Calculated properties

CuH2N [I-4], at 2 GPa
functional: r²SCAN
cell volume per atom: 9.7 Å3/atom

InGaN2 [P-4m2], +3% uniaxial strain along [110]
functional: PET-OMAD-S (machine-learned potential)
cell volume per atom: 13.5 Å3/atom

rocksalt AlSb [Fm3̄m, No. 225]
functional: GGA-PBEsol
cell volume per atom: 23.0 Å3/atom
lab value: AlSb (F-43m): volume 28.86 Å³/atom (diffraction)

MgSiO₃ [C2/m, No. 12], +1.5% biaxial strain in the (100) plane
functional: LDA
cell volume per atom: 9.9 Å3/atom
lab value: unstrained MgSiO3 (Pbca): volume 10.39 Å³/atom (diffraction)

HfTe5 [Cmcm]
functional: r2SCAN+rVV10
cell volume per atom: 33.7 Å3/atom
lab value: volume 32.95 Å³/atom (diffraction)

delta-MoN [P6₃mc, No. 186], at 10 GPa
functional: GGA-PBE
cell volume per atom: 9.8 Å3/atom
lab value: MoN (P63mc) at ambient pressure: volume 10.01 Å³/atom (diffraction)

indium gallium aluminum phosphide (In₂Ga₅AlP₈) [P3m1, No. 156]
functional: GGA-PBEsol
cell volume per atom: 21.4 Å3/atom

W3TaFe8 [P3m1]
functional: EAM (force field)
cell volume per atom: 12.9 Å3/atom

cadmoselite (CdSe)
functional: GGA-PBEsol
cell volume per atom: 28.3 Å3/atom
lab value: volume 28.05 Å³/atom (diffraction)

CaMg2As2 [P-3m1], +1.6% biaxial strain in the (0001) plane
functional: PET-OMat-S+D3(BJ) (machine-learned potential)
cell volume per atom: 23.1 Å3/atom
lab value: unstrained CaMg2As2 (P-3m1): volume 23.26 Å³/atom (diffraction)

CoTaSe2Te2 [P-6m2]
functional: r2SCAN+rVV10
cell volume per atom: 22.7 Å3/atom

sodium hydride (NaH) [Fm3̄m, No. 225]
functional: GGA-PBEsol
cell volume per atom: 13.8 Å3/atom
lab value: volume 14.53 Å³/atom (diffraction)

diamond-cubic Ge
functional: GGA-PBEsol
cell volume per atom: 23.5 Å3/atom
lab value: volume 22.64 Å³/atom (298 K, diffraction)

Cd₄SSe₂Te [P3m1, No. 156]
functional: GGA-PBEsol
cell volume per atom: 29.2 Å3/atom

scandium indium oxide (ScIn₃O₆) [R3̄, No. 148]
functional: SevenNet-l3i5+D3(BJ) (machine-learned potential)
cell volume per atom: 12.7 Å3/atom

cubic KTaO₃, -3.6% biaxial strain in the (001) plane
functional: SCAN
cell volume per atom: 11.9 Å3/atom
lab value: unstrained KTaO3 (Pm-3m): volume 12.69 Å³/atom (298 K, diffraction)

scotlandite (PbSO₃), +0.75% biaxial strain in the (010) plane
functional: GGA-PBEsol
cell volume per atom: 14.6 Å3/atom
lab value: unstrained PbSO3 (P21/m): volume 14.77 Å³/atom (diffraction)

AlBN₂ [R3m, No. 160], -1% biaxial strain in the (0001) plane
functional: r²SCAN
cell volume per atom: 8.1 Å3/atom

SnGeSi₂O₈ [C2/m, No. 12]
functional: SevenNet-0 (machine-learned potential)
cell volume per atom: 9.5 Å3/atom

PbSiC₂ [P6₃mc, No. 186]
functional: PET-OMAD-S (machine-learned potential)
cell volume per atom: 14.0 Å3/atom

MgSnO3 [R32], at 5 GPa
functional: GGA-PBEsol
cell volume per atom: 11.0 Å3/atom

TaVSiGe [Pmm2, No. 25]
functional: rSCAN
cell volume per atom: 15.1 Å3/atom

alpha-WO₃ [P4/ncc, No. 130], at 8 GPa
functional: PET-OMat-S (machine-learned potential)
cell volume per atom: 13.2 Å3/atom
lab value: WO3 (P4/ncc) at ambient pressure: volume 13.74 Å³/atom (diffraction)

Ge₅C₇ [P3m1, No. 156], at 2 GPa
functional: rVV10
cell volume per atom: 11.7 Å3/atom

InAlNSb [R3m]
functional: SCAN
cell volume per atom: 21.5 Å3/atom

intermetallic TaZrMo₄ [F4̄3m, No. 216], at 10 GPa
functional: GGA-PBEsol
cell volume per atom: 16.5 Å3/atom

Ga2AsSb [Pmc21], -2% uniaxial strain along [100]
functional: SevenNet-0+D3(BJ) (machine-learned potential)
cell volume per atom: 25.4 Å3/atom

V₃Si₄As₂ [C222, No. 21]
functional: PET-OMat-S (machine-learned potential)
cell volume per atom: 13.5 Å3/atom

cadmium tin sulfide (CdSnS₂) [P4mm, No. 99]
functional: rev-vdW-DF2
cell volume per atom: 24.4 Å3/atom

Rb3MgCo2F9 [P4/mmm]
functional: PBE+U
cell volume per atom: 14.4 Å3/atom

intermetallic Ni₂AuPb [Fm3̄m, No. 225]
functional: MACE-MPA-0 (machine-learned potential)
cell volume per atom: 15.8 Å3/atom

niobium vanadium oxide (NbVO₄) [I4₁md, No. 109]
functional: PET-OMat-S (machine-learned potential)
cell volume per atom: 11.6 Å3/atom